Simulation summary

Experiment gives unstrained Ti (P63/mmc) a volume of 17.66 Å³/atom (diffraction). We ran MEAM (force field) on alpha-titanium (ε_[11-20] = +4.5%, uniaxial) and found that its V/N is 17.9 Å³/atom.
We ran r2SCAN on NbMoPt2 (Pm) (+1% (001) biaxial strain) and found that its V/N is 15.9 Å³/atom.
We ran PBE on CrNi3Tl2Se4 (P-4m2) (ε_[001] = -1%, uniaxial) and found that its V/N is 21.6 Å³/atom.
We ran PET-OMat-S (machine-learned potential) on ordered Si0.5Ge2.5N4 (Pm) (ε_[001] = +0.75%, uniaxial) and found that its V/N is 12.4 Å³/atom.
We ran PET-OMat-S (machine-learned potential) on KBiHf2O6 (Pmm2) (ε_[100] = +3%, uniaxial) and found that its V/N is 14.6 Å³/atom.
Measurements on SnO2 (P42/mnm) find a volume of 11.92 Å³/atom (diffraction). We ran RPBE on cassiterite (tin(IV) oxide) and found that its V/N is 12.9 Å³/atom.
We ran PET-OMat-S (machine-learned potential) on CuAl4 (I4/mmm) and found that its V/N is 15.2 Å³/atom.
Measurements on GaAs (F-43m) find a volume of 22.59 Å³/atom (diffraction). We ran LDA on gallium monoarsenide (GaAs) (R-3m) and found that its V/N is 22.4 Å³/atom.
When ordered CsPbBr1.5I1.5 (Pmmm) is calculated with r2SCAN, the V/N is 46.5 Å³/atom.
We ran PET-MAD-S 1.6 (machine-learned potential) on CoGe2 (Cmce) (+1% biaxial strain in the (001) plane) and found that its V/N is 14.2 Å³/atom.
We ran PET-OMAD-S (machine-learned potential) on CuAu-ordered In0.5Ga0.5P and found that its V/N is 22.7 Å³/atom.
When BaMgAgN (F-43m) is calculated with PBEsol, the V/N is 20.8 Å³/atom.
Experimentally, Cu3SbS4 (I-42m) has a volume of 19.55 Å³/atom (diffraction). When famatinite Cu3SbS4 (I-42m) is calculated with r2SCAN, the V/N is 19.4 Å³/atom.
We ran PET-OMat-S (machine-learned potential) on HfSiCSn (R3m) (at 3 GPa) and found that its V/N is 17.7 Å³/atom.
Experimentally, Ag2O (Pn-3m) has a volume of 17.50 Å³/atom (diffraction). We ran PET-MAD-S 1.6 (machine-learned potential) on hexagonal Ag2O (P-3m1) and found that its V/N is 14.2 Å³/atom.
When Ba2ZrTaO6 (P4/mmm) (ε_[100] = -2%, uniaxial) is calculated with PBE, the V/N is 14.4 Å³/atom.
We ran LDA on PtPdNi2Si4 (Pm) (-1.6% (001) biaxial strain) and found that its V/N is 12.9 Å³/atom.
In experiments on HfSi (Pnma), the volume is 16.97 Å³/atom (diffraction). We ran revPBE on HfSi (Cmmm) and found that its V/N is 17.9 Å³/atom.
As measured, HfO2 (P21/c) has a volume of 11.53 Å³/atom (diffraction). We ran LDA on rutile hafnium(IV) oxide and found that its V/N is 12.2 Å³/atom.
Experiment gives Sr2CaMoO6 (P21/c) a volume of 13.79 Å³/atom (diffraction). When Sr2CaMoO6 (Fm-3m) is calculated with PBEsol, the V/N is 13.9 Å³/atom.
In experiments on P2O3 (P21/m), the volume is 16.60 Å³/atom (diffraction). We ran PBEsol on phosphorus(III) oxide (P2O3) (Pccn) (remark: doubtful) and found that its V/N is 15.0 Å³/atom.
We ran CHGNet 0.3.0 (machine-learned potential) on K2BaSi4 (Ima2) (-0.75% biaxial strain in the (001) plane) (remark: doubtful: it relaxed to a cell whose proportions differ from the given one's by over 8%) and found that its V/N is 30.1 Å³/atom.
When Ba2LaCu2TlO7 (Pmm2) (ε_[001] = -0.5%, uniaxial) is calculated with r2SCAN, the V/N is 14.9 Å³/atom.
In experiments on CsI (Pm-3m), the volume is 47.62 Å³/atom (diffraction). When CsI (Fm-3m) is calculated with PBE, the V/N is 60.5 Å³/atom.